Simulation summary

2H-aluminum nitride, biaxially strained by -0.5% in the (0001) plane by PBEsol (remark: without LO-TO splitting) → top zone-centre optical mode 720 cm-1; vs observed: AlN (F-43m): highest zone-centre phonon 646 cm⁻¹ (film, infrared spectroscopic ellipsometry)
ordered AlAs$_{0.5}$Sb$_{0.5}$ (space group P3m1) by PBEsol (remark: without LO-TO splitting) → top zone-centre optical mode 354 cm-1
delafossite cuprous aluminate (space group R-3m) by r2SCAN (remark: without LO-TO splitting) → top zone-centre optical mode 778 cm-1; vs observed: highest zone-centre phonon 767.2 cm⁻¹ (rhombohedral delafossite, Raman spectroscopy)
TaNbP2 (space group Imm2) by MACE-MPA-0 (machine-learned potential) (remark: without LO-TO splitting) → top zone-centre optical mode 309 cm-1
RuCoSnAl (space group P4mm) by MACE-MPA-0 (machine-learned potential) (remark: without LO-TO splitting) → top zone-centre optical mode 295 cm-1
Lu$_4$ZrO$_4$Se$_4$ (space group C2/m) by MACE-MPA-0 (machine-learned potential) (remark: without LO-TO splitting) → top zone-centre optical mode 592 cm-1
Rb$_2$PtC$_2$ (space group P-3m1) by r2SCAN (remark: without LO-TO splitting) → top zone-centre optical mode 1826 cm-1; vs observed: highest zone-centre phonon 1833 cm⁻¹ (powder, Raman)
ZrAl$_2$Sn (space group Pmm2) by PET-OMat-S (machine-learned potential) (remark: without LO-TO splitting) → top zone-centre optical mode 256 cm-1
PNbS$_4$ (space group I-4), (001) biaxial strain, ε$_∥$ = +2%, ε$_⊥$ = 0 by PBEsol (remark: without LO-TO splitting) → top zone-centre optical mode 428 cm-1
ordered Hg$_{0.5}$Zn$_{0.5}$S (space group P3m1) by PBEsol (remark: without LO-TO splitting) → top zone-centre optical mode 326 cm-1
Li6ZnCl8 (space group Fm-3m) by LDA (remark: without LO-TO splitting) → top zone-centre optical mode 417 cm-1
MnFeNi$_6$ (space group P4/mmm) by MACE-MPA-0 (machine-learned potential) (remark: without LO-TO splitting) → top zone-centre optical mode 275 cm-1
In$_2$PBr (space group R3m) by LDA (remark: without LO-TO splitting) → top zone-centre optical mode 341 cm-1
YSc2Al3N6 (space group C2/m), +2% biaxial strain in the (001) plane by PBEsol (remark: without LO-TO splitting) → top zone-centre optical mode 674 cm-1
FePtPd$_6$ (space group P4/mmm) by EAM (force field) (remark: without LO-TO splitting) → top zone-centre optical mode 222 cm-1
ordered Si$_{0.5}$Ge$_{0.5}$ (space group Pmma) by AM05 (remark: without LO-TO splitting) → top zone-centre optical mode 478 cm-1; vs observed: Si0.5Ge0.5 (diamond-type random alloy, Fd-3m): highest zone-centre phonon 490 cm⁻¹ (film, 300 K, Raman scattering)
ordered In$_{0.5}$Ga$_{0.5}$Se (space group P6$_3$mc), biaxially strained by -1% in the (0001) plane by PET-OMat-S+D3(BJ) (machine-learned potential) (remark: without LO-TO splitting) → top zone-centre optical mode 265 cm-1
MnCoB$_2$ (space group Pmn2$_1$) by PET-OMat-S (machine-learned potential) (remark: without LO-TO splitting) → top zone-centre optical mode 727 cm-1
gallium(III) nitride (GaN) (space group P6$_3$/mmc), under 10 GPa by PET-OMAD-S (machine-learned potential) (remark: without LO-TO splitting) → top zone-centre optical mode 673 cm-1; vs observed: GaN (F-43m) at ambient pressure: highest zone-centre phonon 552 cm⁻¹
BaFe2ZrO6 (space group P4/mmm) by rigid-ion Morse (force field) (remark: without LO-TO splitting) → top zone-centre optical mode 881 cm-1
ordered Ba$_{0.5}$Sr$_{0.5}$ZrO$_3$ (space group Pmm2) by PBEsol (remark: without LO-TO splitting) → top zone-centre optical mode 750 cm-1
GeSn$_6$C (space group Pm) by LDA (remark: without LO-TO splitting) → top zone-centre optical mode 567 cm-1
TiSSe, atomically thin sheet by GFN1-xTB (tight binding) (remark: without LO-TO splitting) → top zone-centre optical mode 310 cm-1
ScVAlC (space group P-6m2) by PET-OMat-S (machine-learned potential) (remark: without LO-TO splitting) → top zone-centre optical mode 581 cm-1
CaHgOS (space group P6$_3$mc), (0001) biaxial strain, ε$_∥$ = +1.6%, ε$_⊥$ = 0 by SevenNet-0 (machine-learned potential) (remark: without LO-TO splitting) → top zone-centre optical mode 451 cm-1
zinc metasilicate (ZnSiO$_3$) (space group Imm2) by rigid-ion Morse (force field) (remark: without LO-TO splitting) → top zone-centre optical mode 972 cm-1
Be4TeO7 (space group F-43m) by PBEsol (remark: without LO-TO splitting) → top zone-centre optical mode 965 cm-1
Y$_2$ScAlO$_6$ (space group P4/mmm) by PBEsol (remark: without LO-TO splitting) → top zone-centre optical mode 844 cm-1
IrPdNi2Si4 (space group Pm) by PET-OMat-S (machine-learned potential) (remark: without LO-TO splitting) → top zone-centre optical mode 444 cm-1
HT-LCO by vdW-DF-cx (remark: without LO-TO splitting) → top zone-centre optical mode 578 cm-1; vs observed: highest zone-centre phonon 595 cm⁻¹ (rhombohedral layered, Raman spectroscopy)
MgHgZnO$_3$ (space group P3m1) by PBEsol (remark: without LO-TO splitting) → top zone-centre optical mode 575 cm-1
PbSrTi$_2$O$_6$ (space group P4mm) by SevenNet-0 (machine-learned potential) (remark: without LO-TO splitting) → top zone-centre optical mode 770 cm-1